Calculated properties

Within PBEsol, AlSiSb (#156) (+1.5% biaxial strain parallel to (112̄0)) is found to have a V/N of 26.7 A^3/atom.
Within PBEsol, U₂NBiTe₂ (#115) is found to have a V/N of 23.8 A^3/atom.
Within MACE-MPA-0 (machine-learned potential), Pb₃MgSe₄ (lead magnesium selenide) (#139) is found to have a V/N of 28.2 A^3/atom.
Within r²SCAN, LaMnSiN (#129) (-2.4% [001] uniaxial strain) (remark: doubtful) is found to have a V/N of 15.8 A^3/atom.
Within HSE06, LiLaO2 (P4/nmm) is found to have a V/N of 14.4 A^3/atom.
Within r²SCAN, FrCrSe2 (R-3m) is found to have a V/N of 27.3 A^3/atom.
Within r²SCAN, NiPdPb2O8 (Imm2) is found to have a V/N of 11.8 A^3/atom.
Within HSE06, Sr₂NI (#166) is found to have a V/N of 26.9 A^3/atom. As measured, it has a volume of 26.69 Å³/atom (150 K, diffraction).
Within PBEsol, Ba₄Hf₃TiO₁₁ (barium hafnium titanium oxide) (#99) is found to have a V/N of 14.7 A^3/atom.
Mg₄Zn₃O₇ (magnesium zinc oxide) (#166) (under 8 GPa pressure) was studied in rigid-ion Morse (force field), where its V/N equals 9.0 A^3/atom.
Within r²SCAN, Nb₃NiO₈ (niobium nickel oxide) (#8) is found to have a V/N of 13.1 A^3/atom.
Within MACE-MPA-0 (machine-learned potential), Hf₂Zr₂C₃O (#166) (under 10 GPa pressure) is found to have a V/N of 12.2 A^3/atom.
Ni2Pd2Si (Cmmm) was studied in PBEsol, where its V/N equals 13.1 A^3/atom.
Within r²SCAN, Ga₂SiSe (#8) is found to have a V/N of 23.2 A^3/atom.
CaZrSO₆ (#149) was studied in BEEF-vdW, where its V/N equals 12.5 A^3/atom.
Within PBEsol, Rb₃NbCO₈ (#8) is found to have a V/N of 17.1 A^3/atom.